monoclinic MoCaLiO4Cl (space group P21/m) / HSE06 / computed minimum vertical gap between the valence and conduction bands 5.65 eV / bandgap calculated with spin–orbit coupling (SOC) 5.63 eV
KTi2H2F11 (space group P-1) / HSE06 / computed minimum vertical gap between the valence and conduction bands 6.83 eV / bandgap calculated with spin–orbit coupling (SOC) 6.83 eV
monoclinic Tm2Rb3SbTe6 (space group C2/m) / HSE06 (remark: 4f levels left out) / computed minimum vertical gap between the valence and conduction bands 2.62 eV
monoclinic Bi3Ca6As (space group P21/c) / HSE06 / computed minimum vertical gap between the valence and conduction bands 1.02 eV / bandgap calculated with spin–orbit coupling (SOC) 0.71 eV / computed Eg^dir (with SOC) 0.71 eV
NH4Fe(HCO2)Cl2 (space group C2/c) / HSE06 / computed minimum vertical gap between the valence and conduction bands 3.68 eV
tetragonal FeSb2O4 (space group P42/m) / HSE06 / computed minimum vertical gap between the valence and conduction bands 1.48 eV / bandgap calculated with spin–orbit coupling (SOC) 1.45 eV
orthorhombic PdNi2Rb2S4 (space group Fmmm) / r²SCAN / computed minimum vertical gap between the valence and conduction bands 1.24 eV
orthorhombic ZnGdCsSe3 (space group Cmcm) / HSE06 / computed minimum vertical gap between the valence and conduction bands 3.09 eV
monoclinic CuLaTe2 (space group P21/c) / HSE06 / computed minimum vertical gap between the valence and conduction bands 1.21 eV / bandgap calculated with spin–orbit coupling (SOC) 0.95 eV / computed Eg^dir (with SOC) 0.95 eV
CaZnO2 (space group Pna21) / r²SCAN / computed minimum vertical gap between the valence and conduction bands 2.72 eV
SrAlO(BO3) (space group Pccn) / HSE06 / computed minimum vertical gap between the valence and conduction bands 6.49 eV / bandgap calculated with spin–orbit coupling (SOC) 6.49 eV
orthorhombic RbMoO6As (space group Fddd) / HSE06 / computed minimum vertical gap between the valence and conduction bands 4.20 eV / bandgap calculated with spin–orbit coupling (SOC) 4.20 eV
K2ReOCl5 (space group Pnma) / HSE06 / computed minimum vertical gap between the valence and conduction bands 2.27 eV / bandgap calculated with spin–orbit coupling (SOC) 2.25 eV / computed Eg^dir (with SOC) 2.25 eV
rhombohedral arsenic triacetate (C6H9AsO6) (space group R3c) / HSE06 / computed minimum vertical gap between the valence and conduction bands 6.40 eV / bandgap calculated with spin–orbit coupling (SOC) 6.29 eV
Sr2CoZrO6 (space group Fm-3m) / HSE06 / computed minimum vertical gap between the valence and conduction bands 2.35 eV
Ba2Cu3ZnF14 (space group C2/c) / HSE06 / computed minimum vertical gap between the valence and conduction bands 2.03 eV
triclinic FeW3P6O24 (space group P1) / HSE06 / computed minimum vertical gap between the valence and conduction bands 1.52 eV
trigonal Ga2MgBr2Cl6 (space group P-3) / HSE06 / computed minimum vertical gap between the valence and conduction bands 4.77 eV / bandgap calculated with spin–orbit coupling (SOC) 4.57 eV
tetragonal CrIn2ZnF6 (space group I4/mmm) / HSE06 / computed minimum vertical gap between the valence and conduction bands 3.09 eV
Sr2Mn3Bi2O2 (space group I4/mmm) / HSE06 / computed minimum vertical gap between the valence and conduction bands 0.22 eV
trigonal SnSr2Se3 (space group P-3m1) / HSE06 / computed minimum vertical gap between the valence and conduction bands 1.92 eV / bandgap calculated with spin–orbit coupling (SOC) 1.86 eV / computed Eg^dir (with SOC) 1.86 eV
monoclinic barium dititanate (BaTi2O5) (space group C2) / GW (G₀W₀@r2SCAN) / computed minimum vertical gap between the valence and conduction bands 4.63 eV / quasiparticle weight at the valence band maximum 0.74 / quasiparticle weight at the conduction band minimum 0.76 / bandgap calculated with spin–orbit coupling (SOC) 4.07 eV / computed Eg^dir (with SOC) 4.63 eV [experiment: optical gap 3.4 eV (roughly, at an unstated temperature, from the optical absorption edge, on a single crystal)]
rhombohedral Al2KRbBr8 (space group R-3) / HSE06 / computed minimum vertical gap between the valence and conduction bands 5.63 eV / bandgap calculated with spin–orbit coupling (SOC) 5.50 eV / computed Eg^dir (with SOC) 5.50 eV
ZrF4 (space group I41/amd) / HSE06 / computed minimum vertical gap between the valence and conduction bands 8.06 eV / bandgap calculated with spin–orbit coupling (SOC) 8.06 eV